{"compound": "Cu2AsBr", "space_group": "P3m1", "system": "+3% uniaxial strain along [11-20]", "method": "PBE", "volume per atom [Å3/atom]": 21}
{"compound": "WMoS2Se2", "space_group": "Pm", "method": "r2SCAN+D3(BJ)", "volume per atom [Å3/atom]": 19}
{"compound": "Ge2Sb2S5", "space_group": "Cm, No. 8", "method": "PET-OMAD-S (machine-learned potential)", "volume per atom [Å3/atom]": 22}
{"compound": "Pb2GaSbO6", "space_group": "P4/mmm, No. 123", "system": "ε_[110] = +0.75%, uniaxial", "method": "SevenNet-l3i5 (machine-learned potential)", "volume per atom [Å3/atom]": 13}
{"compound": "CoPd2Fe", "space_group": "Cm, No. 8", "method": "MACE-MPA-0 (machine-learned potential)", "volume per atom [Å3/atom]": 14}
{"compound": "Cs3ZnBr5", "space_group": "I4/mcm", "system": "-1.5% biaxial strain in the (001) plane", "method": "r2SCAN", "volume per atom [Å3/atom]": 39}
{"compound": "Zr2CN", "space_group": "C2/m", "system": "+1.2% biaxial strain in the (001) plane", "method": "r2SCAN", "volume per atom [Å3/atom]": 13}
{"compound": "2H-ScCuO2", "space_group": "P63/mmc", "system": "+2.4% biaxial strain in the (10-10) plane", "observed": "unstrained ScCuO2 (P63/mmc): volume = 12.78 Å³/atom (200 K, diffraction)", "method": "PBEsol", "volume per atom [Å3/atom]": 13}
{"compound": "Sn2Si2Ge3C", "space_group": "Cm, No. 8", "system": "+3% isotropic strain within the (100) plane", "method": "PET-OMat-S (machine-learned potential)", "volume per atom [Å3/atom]": 23}
{"compound": "Ti7NiSi8", "space_group": "Pm, No. 6", "method": "SevenNet-l3i5 (machine-learned potential)", "volume per atom [Å3/atom]": 15}
{"compound": "NbIrCoNi", "space_group": "Pmmm, No. 47", "method": "LDA", "volume per atom [Å3/atom]": 12}
{"compound": "NbTeF2", "space_group": "P4/mmm", "system": "+3.6% biaxial strain in the (001) plane", "method": "MACE-MPA-0 (machine-learned potential)", "volume per atom [Å3/atom]": 24}
{"compound": "LaFeSi", "space_group": "P4/nmm", "method": "r2SCAN", "volume per atom [Å3/atom]": 20}
{"compound": "Ga5AlAs6", "space_group": "Cm, No. 8", "method": "PET-OMat-S (machine-learned potential)", "volume per atom [Å3/atom]": 24}
{"compound": "Ag2MnSi", "space_group": "Fm-3m, No. 225", "method": "r2SCAN", "volume per atom [Å3/atom]": 16}
{"compound": "HfTi3O8", "space_group": "Pmmm, No. 47", "method": "r2SCAN", "volume per atom [Å3/atom]": 11}
{"compound": "PbZrO3", "space_group": "Amm2, No. 38", "system": "+0.8% isotropic strain within the (001) plane", "observed": "unstrained PbZrO3 (Amm2): volume = 14.36 Å³/atom (diffraction)", "method": "PBEsol", "volume per atom [Å3/atom]": 15}
{"compound": "Cd2ZnCl6", "space_group": "P-3m1, No. 164", "system": "ε_[11-20] = +1.5%, uniaxial", "method": "r2SCAN+D3(BJ)", "volume per atom [Å3/atom]": 23}
{"compound": "Sr2MnFeO6", "space_group": "P4/mmm, No. 123", "system": "+0.8% isotropic strain within the (100) plane", "method": "PBEsol", "volume per atom [Å3/atom]": 11}
{"compound": "ZrGeO4", "space_group": "Cmmm, No. 65", "system": "ε_[100] = +2%, uniaxial", "observed": "unstrained ZrGeO4 (I41/a): volume = 10.41 Å³/atom (diffraction)", "method": "rigid-ion Morse (force field)", "volume per atom [Å3/atom]": 11}
{"compound": "Fe3Co2Pd", "space_group": "P-3m1, No. 164", "method": "PBEsol", "volume per atom [Å3/atom]": 12}
{"compound": "MgZnSi2O6", "space_group": "R3, No. 146", "system": "ε_[11-20] = -2.4%, uniaxial", "method": "r2SCAN", "volume per atom [Å3/atom]": 9}
{"compound": "Au4VO4", "space_group": "I-42m", "system": "+3% uniaxial strain along [001]", "method": "PBEsol", "volume per atom [Å3/atom]": 15}
{"compound": "MoSeS", "space_group": "P-3m1, No. 164", "method": "GFN1-xTB (tight binding)", "remark": "doubtful: it relaxed to a cell whose proportions differ from the given one's by over 8%", "volume per atom [Å3/atom]": 19}
{"compound": "Pb2Hg3S5", "space_group": "I-4m2, No. 119", "method": "PBEsol", "volume per atom [Å3/atom]": 29}
{"compound": "SnVGe2", "space_group": "P-4m2, No. 115", "method": "PBEsol", "volume per atom [Å3/atom]": 25}
{"compound": "TbTe2", "space_group": "P4/nmm, No. 129", "system": "+0.75% isotropic strain within the (001) plane", "method": "SevenNet-0 (machine-learned potential)", "volume per atom [Å3/atom]": 30}
{"compound": "TiAl", "space_group": "P-6m2, No. 187", "system": "-3% isotropic strain within the (0001) plane", "method": "EAM (force field)", "volume per atom [Å3/atom]": 17}
{"compound": "InBiGaAlSb4", "space_group": "Aem2", "method": "PET-OMAD-S (machine-learned potential)", "volume per atom [Å3/atom]": 33}
{"compound": "W2MoSi6", "space_group": "C222, No. 21", "system": "ε_[100] = +4.5%, uniaxial", "method": "MACE-MPA-0 (machine-learned potential)", "volume per atom [Å3/atom]": 14}
{"compound": "WMoO6", "space_group": "P4mm, No. 99", "method": "PET-OMat-S (machine-learned potential)", "volume per atom [Å3/atom]": 14}
{"compound": "CuAu-ordered GaInP2", "space_group": "P-4m2", "system": "+1.6% biaxial strain in the (001) plane", "method": "PET-OMat-S (machine-learned potential)", "volume per atom [Å3/atom]": 24}